{"formula": "Al1 Pt1 Tc1 Ti1", "sg": "F-43m", "xc": "PET-OMat-S (machine-learned potential)", "remark": "without LO-TO splitting", "ω_max(Γ) [1/cm]": 300}
{"formula": "Al1 Lu1 Pt2", "sg": "Fm-3m", "xc": "PBEsol", "remark": "without LO-TO splitting", "ω_max(Γ) [1/cm]": 214}
{"formula": "Ag2 Ir5", "sg": "I4/mmm", "xc": "PET-OMat-S (machine-learned potential)", "remark": "without LO-TO splitting", "ω_max(Γ) [1/cm]": 192}
{"formula": "As4 La5 Sb1", "sg": "Immm", "xc": "PET-OMat-S (machine-learned potential)", "remark": "without LO-TO splitting", "ω_max(Γ) [1/cm]": 168}
{"formula": "calcium indate (CaIn2O4)", "sg": "Fd-3m", "xc": "BEEF-vdW", "remark": "without LO-TO splitting", "ω_max(Γ) [1/cm]": 563}
{"formula": "Al2 Ge1 Pt2 Ta1", "sg": "I4/mmm", "xc": "HSE06", "remark": "without LO-TO splitting", "ω_max(Γ) [1/cm]": 331}
{"formula": "Ta2AuAl", "sg": "I4/mmm", "xc": "PET-MAD-S 1.6 (machine-learned potential)", "remark": "without LO-TO splitting", "ω_max(Γ) [1/cm]": 304}
{"formula": "Mg2 Mo1 O5", "sg": "Cmcm", "xc": "PET-OMat-S (machine-learned potential)", "remark": "without LO-TO splitting", "ω_max(Γ) [1/cm]": 807}
{"formula": "Co3 Ni1 Pt1 Ru5", "sg": "P4mm", "xc": "MACE-MPA-0 (machine-learned potential)", "remark": "without LO-TO splitting", "ω_max(Γ) [1/cm]": 214}
{"formula": "Al1 Co2 Sn2", "sg": "P-3m1", "xc": "HSE06", "remark": "without LO-TO splitting", "ω_max(Γ) [1/cm]": 302}
{"formula": "AlB2-type tantalum diboride", "case": "uniaxial strain ε = +1.2% along [11-20]", "xc": "r2SCAN", "remark": "without LO-TO splitting", "ω_max(Γ) [1/cm]": 801}
{"formula": "Al1 Cd2 Cu1 Te4", "sg": "I-42m", "xc": "MACE-MPA-0+D3(BJ) (machine-learned potential)", "remark": "without LO-TO splitting", "ω_max(Γ) [1/cm]": 284}
{"formula": "O4 Pt1 Sn1", "sg": "I4_1md", "xc": "MACE-MPA-0 (machine-learned potential)", "remark": "without LO-TO splitting", "ω_max(Γ) [1/cm]": 697}
{"formula": "C1 O2 Zr6", "sg": "P-31m", "xc": "PBEsol", "remark": "without LO-TO splitting", "ω_max(Γ) [1/cm]": 553}
{"formula": "Ni12 Si3 Sn1", "sg": "P4/mmm", "xc": "SevenNet-0 (machine-learned potential)", "remark": "without LO-TO splitting", "ω_max(Γ) [1/cm]": 281}
{"formula": "cubic BaTiO3", "sg": "Pm-3m", "case": "+1.5% shear strain between [001] and [110]", "xc": "PBEsol", "remark": "without LO-TO splitting", "ω_max(Γ) [1/cm]": 474, "measured": "unstrained BaTiO3 (P4mm): highest zone-centre phonon = 515 cm⁻¹ (single crystal, Raman)"}
{"formula": "Fe3 Rh1 Si4", "sg": "R3", "xc": "HSE06", "remark": "doubtful; without LO-TO splitting", "ω_max(Γ) [1/cm]": 430}
{"formula": "Ge1 O1 Ti3", "sg": "Cmcm", "xc": "SevenNet-l3i5 (machine-learned potential)", "remark": "without LO-TO splitting", "ω_max(Γ) [1/cm]": 437}
{"formula": "Au2 Mg3 Pt1", "sg": "P4/mmm", "xc": "LDA", "remark": "without LO-TO splitting", "ω_max(Γ) [1/cm]": 316}
{"formula": "MnPd3Au4", "sg": "Immm", "xc": "MACE-MPA-0 (machine-learned potential)", "remark": "without LO-TO splitting", "ω_max(Γ) [1/cm]": 186}
{"formula": "Co1 Nb1 Rh2", "sg": "P4/mmm", "xc": "r2SCAN", "remark": "without LO-TO splitting", "ω_max(Γ) [1/cm]": 235}
{"formula": "Ag1 Au1 Cu1 Sn2", "sg": "P3m1", "xc": "PET-OMat-S (machine-learned potential)", "remark": "without LO-TO splitting", "ω_max(Γ) [1/cm]": 180}
{"formula": "SrNi2O6", "sg": "P-31m", "xc": "PET-OMat-S (machine-learned potential)", "remark": "without LO-TO splitting", "ω_max(Γ) [1/cm]": 593}
{"formula": "Ag1 Pd2 Zr1", "sg": "P6_3/mmc", "xc": "PET-OMAD-S (machine-learned potential)", "remark": "without LO-TO splitting", "ω_max(Γ) [1/cm]": 219}
{"formula": "Co2 Ni3 Pt1", "sg": "P3m1", "xc": "EAM (force field)", "remark": "without LO-TO splitting", "ω_max(Γ) [1/cm]": 308}
{"formula": "Al1 Mg6 Sn1", "sg": "P4/mmm", "xc": "PBEsol", "remark": "without LO-TO splitting", "ω_max(Γ) [1/cm]": 258}
{"formula": "Bi3 In1 S6", "sg": "R3m", "xc": "MACE-MPA-0+D3(BJ) (machine-learned potential)", "remark": "without LO-TO splitting", "ω_max(Γ) [1/cm]": 324}
{"formula": "C5 Mo1 Si3 W1", "sg": "R3m", "xc": "MACE-MPA-0 (machine-learned potential)", "remark": "without LO-TO splitting", "ω_max(Γ) [1/cm]": 710}
{"formula": "Ag4InSn2Sb", "sg": "Pmm2", "xc": "PET-OMat-S (machine-learned potential)", "remark": "without LO-TO splitting", "ω_max(Γ) [1/cm]": 132}
{"formula": "Al2 N4 Sn1 Zn1", "sg": "Pm", "xc": "PBEsol", "remark": "without LO-TO splitting", "ω_max(Γ) [1/cm]": 723}
{"formula": "Mn1 Rh1 Zn6", "sg": "Fm-3m", "xc": "MACE-MPA-0 (machine-learned potential)", "remark": "without LO-TO splitting", "ω_max(Γ) [1/cm]": 220}
{"formula": "Au1 Pd6 Pt1", "sg": "P4/mmm", "xc": "EAM (force field)", "remark": "without LO-TO splitting", "ω_max(Γ) [1/cm]": 201}